BiB2O4F (P32): calculated and measured properties

### Lattice constant a
| source | value | notes |
|---|---|---|
| DFT-HSE06 | 6.755 Å | calculated |
| experiment | 6.715 Å | diffraction |

### Band gap
| source | value | notes |
|---|---|---|
| DFT-HSE06 | 5.95 eV | calculated |
| DFT-r2SCAN | 4.97 eV | calculated |
| GW (G0W0@r2SCAN) | 6.93 eV | calculated |
| experiment | 4.43 eV | powder, 295 K, UV-Vis diffuse reflectance |

### Lattice constant c
| source | value | notes |
|---|---|---|
| DFT-HSE06 | 6.459 Å | calculated |
| experiment | 6.469 Å | diffraction |